Simulation summary

| Formula | Symmetry | System | experiment | Method | Result |
|---|---|---|---|---|---|
| LaScSe2 | R3m | - | - | r²SCAN+SOC | computed E$_g$ 0.00 eV |
| RuAl2 | Fddd | - | band gap 0.3 eV (polycrystal, 95% dense, Arrhenius fit of resistivity above 500 K) | HSE06 | computed E$_g$ 0.59 eV |
| Nb3 Ti1 | Fm$\bar{3}$m, No. 225 | - | - | revTPSS | electronic DOS in a window of about ±0.2 eV centered on the Fermi energy 1.841 states/eV per atom; ⟨v$_F$⟩ 4.024 10⁵ m/s |
| PbCdSn2Sb4 | I-4 | +1.6% biaxial strain in the (001) plane, other dimensions held | - | r²SCAN+rVV10 | computed E$_g$ 0.00 eV |